Experiment gives CH2N6O2 (P-1) a volume of 11.54 Å³/atom (293 K, diffraction). r²SCAN+rVV10 gives triclinic CH2N6O2 in P-1 a cell volume per atom of 10.7 Å³/atom.

r2SCAN predicts that monoclinic Co2Zn3Ga7 in C2/c has a cell volume per atom of 15.9 Å³/atom.

r²SCAN+rVV10 predicts that C2H6S2 in P21/c has a cell volume per atom of 11.1 Å³/atom.

r²SCAN+U gives Li2FeRh3O8 in R-3m a cell volume per atom of 10.8 Å³/atom.

r2SCAN predicts that monoclinic EuCu(CO3)2 in C2/c has a cell volume per atom of 11.3 Å³/atom.

r2SCAN predicts that La3IrGa3 in C2/m has a cell volume per atom of 25.2 Å³/atom.

Experimentally, LiTl (Pm-3m) has a volume of 20.27 Å³/atom (diffraction). r2SCAN gives orthorhombic LiTl in Cmce a cell volume per atom of 22.3 Å³/atom.

As measured, K2Pt(CN)6 (P-31m) has a volume of 21.02 Å³/atom (296 K, diffraction). r2SCAN predicts that trigonal potassium hexacyanoplatinate(IV) in P-31m has a cell volume per atom of 21.3 Å³/atom.

r²SCAN+U+rVV10 predicts that RbCuCoCl4 in P21/m has a cell volume per atom of 24.7 Å³/atom.

r2SCAN predicts that Li2Sn in Cmcm has a cell volume per atom of 18.6 Å³/atom.

r²SCAN+U gives CsNiPO4·6H2O in F-43m a cell volume per atom of 10.0 Å³/atom.

r2SCAN predicts that monoclinic TaW in C2/m has a cell volume per atom of 16.8 Å³/atom.

r²SCAN+rVV10 predicts that Ca2GeSe4 in P21 has a cell volume per atom of 25.8 Å³/atom.

r2SCAN predicts that monoclinic SrB2O2(OH)4 in C2/c has a cell volume per atom of 8.9 Å³/atom.

r²SCAN+U predicts that RbK2NpCl6 in P21/c has a cell volume per atom of 33.6 Å³/atom.

r2SCAN gives tetragonal CrRh4CuIn2 in P4/mmm a cell volume per atom of 14.8 Å³/atom.